[PBEsol] Mg3Nb2O8 [C2/m, monoclinic], -4.5% [001] uniaxial strain: theoretical bandgap = 4.35 eV
[HSE06] SrCaPt2Ga [C2]: theoretical bandgap = 0.00 eV
[PBEsol] C2CdN4Zn [P2/m, monoclinic]: theoretical bandgap = 1.92 eV
[CAM-B3LYP] La2O5Te2Zr2 [I4/mmm, tetragonal]: theoretical bandgap = 4.51 eV
[LDA] Ba2LaTaO6 [C2/m]: theoretical bandgap = 3.53 eV
[HISS+SOC] Cu2SbSn [P-6m2, hexagonal]: theoretical bandgap = 0.00 eV
[PBEsol+D3(BJ)] CdHgO3Zn [P1, triclinic]: theoretical bandgap = 0.00 eV
[r²SCAN0] GeO2 [Pnma]: theoretical bandgap = 6.07 eV; vs observed: GeO2 (rutile, P42/mnm): band gap 4.68 eV (10 K, optical absorption)
[RS-DDH] BiCaFeHfO6 [R3, rhombohedral] (remark: not the ground state): theoretical bandgap = 2.86 eV
[MS0] Mg4ZnO5 [R-3m], -1.6% biaxial strain in the (0001) plane: theoretical bandgap = 4.16 eV
[LAK] ZrGeO4 [I41/a], +4.5% biaxial strain in the (001) plane, other dimensions held: theoretical bandgap = 4.06 eV
[HISS] LaZnAsO [R-3m]: theoretical bandgap = 1.99 eV; vs observed: LaZnAsO (phase not stated): band gap 1.5 eV (approximate)
[HSE06] CsNa2O6RbTi2 [Amm2, orthorhombic]: theoretical bandgap = 5.17 eV
[HSE06] CaPd2SiAs [I4mm]: theoretical bandgap = 0.00 eV
[HSE06] Sb2V [I4/mcm, tetragonal], -3% (110) biaxial strain: theoretical bandgap = 0.00 eV
[r²SCAN+SOC] Ag2Cu4Pt [I4/mmm, tetragonal]: theoretical bandgap = 0.00 eV